SnPtS4, sheet; optB88-vdW; CBM effective mass 0.51 m0
AlLi intermetallic [P-6m2]; r²SCAN; D(E) averaged from about 0.2 eV below to about 0.2 eV above EF 0.256 states/eV per atom; mean Fermi speed 9.836 10⁵ m/s
YAlGa6N8 [C2/m]; r²SCAN; average Al-site bond length (6 nearest neighbors) 2.092 angstrom
TiTa2W3 intermetallic [P2/m]; r²SCAN; lattice constant a 2.793 angstrom; unit cell dimension b 4.519 angstrom; lattice constant c 7.895 angstrom; crystallographic density Dx 16.02 g/cm3; ⟨dNN⟩ 2.756 angstrom; conventional unit cell angle β 90.54 deg
Heusler VFe2Al, -4.5% uniaxial strain along [001]; GGA-PBE; min. optical phonon freq. at Γ (imag. as negative) 230.7 cm-1
tungsten molybdenum sulfide (WMo3S8) [Pmm2]; r2SCAN+rVV10; ΔEf -1.04 eV/atom
H2PbFe2As2O10 [C2/m]; revPBE; largest single-site spin moment (m_max) 3.788 Bohr magnetons
CrPb2O5 [C2/m], +0.8% uniaxial strain along [100]; GGA-PBEsol; cell volume per atom 16.1 Å3/atom; vs lab value: unstrained CrPb2O5 (C2/m): volume = 16.09 Å³/atom (diffraction)
MoSSe, atomically thin sheet, -1% biaxial strain in its plane; GGA-PBE (remark: doubtful); electron affinity (EA) 3.62 eV
Mg3ZnTe4 [Pm-3m]; PET-OMat-S (machine-learned potential); ΔEf -0.64 eV/atom
BaZrO3 [I4/mcm], -1.5% uniaxial strain along [001], other dimensions held; r²SCAN (remark: doubtful); mh* (harmonic average over directions) 1.336 m0
Sn3GeO8 [P2]; LAK; theoretical Eg^dir 2.245 eV